Simulation summary

WRu2Ga (P4/mmm) by DFT-HSE06 -> elastic modulus C13 240.7 GPa, elastic modulus C33 374.8 GPa, elastic modulus C44 161.6 GPa, νH 0.313, polycrystalline longitudinal elastic wave velocity vl 5.735 km s⁻¹, vt (polycrystal) 2.993 km s⁻¹
orthorhombic Ga3AlC2O2 (Fmm2, no. 42) by DFT-r2SCAN -> electron effective mass m* 0.23 m_0
tetragonal InLaAg2Si (I4mm, no. 107) by DFT-r2SCAN -> ΔHf -0.42 eV per atom
trigonal Zn2CaP2 (P-3m1, no. 164) by rev-vdW-DF2 -> mean atomic volume 19.2 Å^3/atom [experimental value: volume 19.31 Å³/atom (diffraction)]
tetragonal Ti4CN (I-4m2, no. 119) by DFT-r2SCAN -> calculated bandgap energy 0.00 eV
tetragonal ZrSc2Zn (P4/mmm, no. 123) by DFT-r2SCAN -> D(E) averaged from about 0.2 eV below to about 0.2 eV above EF 0.984 states/eV per atom, avg. Fermi velocity vF 2.381 10⁵ m/s, Drude plasma energy ħω_p averaged over directions 3.298 eV, in-plane Drude plasma frequency 3.626 eV, bare c-axis plasma frequency ωp,c 2.517 eV, (ρλ)_avg over directions 13.80 10⁻¹⁶ Ω m²
monoclinic PtBa4P (P2/m, no. 10), (010) plane strained biaxially by -0.5% by DFT-HSE06 -> D(E) averaged from about 0.2 eV below to about 0.2 eV above EF 0.525 states/eV per atom
CdMg3S3Se (R3m) by DFT-HSE06 -> electron effective mass m* 0.24 m_0
rhombohedral GaScMg3O6 (R3m, no. 160) by r2SCAN+D3(BJ)-ATM -> calculated direct band gap 3.433 eV
tetragonal AlPt2TiSr (I-4m2, no. 119) by vdW-DF3-opt1 -> D(E) averaged from about 0.2 eV below to about 0.2 eV above EF 1.068 states/eV per atom
tetragonal ZnIn2Hf (I-4m2, no. 119) by DFT-HSE06 -> ΔHf -0.07 eV per atom
hexagonal ZnLaSi (P6_3/mmc, no. 194) by DFT-r2SCAN -> mean atomic volume 22.5 Å^3/atom
CdHg2Te3 (Cmc21) by r2SCAN+rVV10 -> mean atomic volume 34.7 Å^3/atom
cubic Cu4RhNb (F-43m, no. 216), 6 GPa by HSE12 -> mean atomic volume 12.4 Å^3/atom
rhombohedral Zn3Hg2Se4Te (R3m, no. 160) by DFT-HSE06 -> mean atomic volume 26.8 Å^3/atom
orthorhombic ordered Sn0.5Si2.5C (Amm2, no. 38) by GFN1-xTB (tight binding) (remark: doubtful: it relaxed to a cell whose proportions differ from the given one's by over 8%) -> lowest optical phonon frequency at Γ (imaginary shown as negative) 110.2 cm^-1
B2NP (P-4m2), at 2 GPa by DFT-PBEsol -> mean atomic volume 8.5 Å^3/atom
chalcopyrite copper aluminum disulfide (I-42d, no. 122), (110) plane strained biaxially by -1.5% by PET-OMAD-S (machine-learned potential) -> lowest optical phonon frequency at Γ (imaginary shown as negative) 74.71 cm^-1
Co3NiMn4 (Im-3m) by mBEEF -> ΔHf -0.19 eV per atom
LiLaTe2 (P3m1) by PET-OMat-S (machine-learned potential) -> bulk modulus 25 GPa
hexagonal tantalum tetraboride (P6_3/mmc, no. 194) by DFT-r2SCAN -> mean atomic volume 8.7 Å^3/atom
orthorhombic AlMoO4 (Cmmm, no. 65), using the MoInO4 cell parameters by PET-OMat-S (machine-learned potential) -> lowest optical phonon frequency at Γ (imaginary shown as negative) -188.8 cm^-1
rhombohedral rubidium azide (R-3m, no. 166) by DFT-PBEsol -> electron effective mass m* 0.97 m_0
B19 PtTi, (001) plane strained biaxially by +1% by SCAN+rVV10 -> mean atomic volume 15.1 Å^3/atom [experimental value: unstrained PtTi (Pm-3m): volume 16.26 Å³/atom (diffraction)]
orthorhombic Mg4S2SeTe (Amm2, no. 38) by WC -> mean atomic volume 25.9 Å^3/atom
MgCdSc8Zr2 (I4/mmm), +0.8% biaxial strain in the (110) plane by SCAN+rVV10 -> D(E) averaged from about 0.4 eV below to about 0.4 eV above EF 1.351 states/eV per atom
rhombohedral Ag3Rb2FrSb2 (R-3m, no. 166) by DFT-HSE06 (remark: without LO-TO splitting) -> highest Γ-point phonon frequency 195 cm^-1
YZnBC (P4/nmm) by DFT-HSE06 -> bulk modulus 121 GPa
orthorhombic RhPd2Ni3Ca6 (Immm, no. 71) by DFT-r2SCAN -> D(E) averaged from about 0.4 eV below to about 0.4 eV above EF 0.490 states/eV per atom, maximum zone-centre vibrational frequency of the computational cell 233.6 cm^-1, mixing enthalpy with respect to Fm-3m Ca2NiPd and Fm-3m Ca2NiRh 2.848 meV/atom
tetragonal Hf2Si2SeS (P4mm, no. 99), using the Hf2Ge2SeS cell parameters by N12 -> lowest optical phonon frequency at Γ (imaginary shown as negative) 91.10 cm^-1
MgCd3Se2Te2 (Cmm2) by mTASK -> mh* (harmonic average over directions) 0.403 m_0
hexagonal Al3NiZnIrZr3 (P-6, no. 174) by SOGGA -> ΔHf -0.69 eV per atom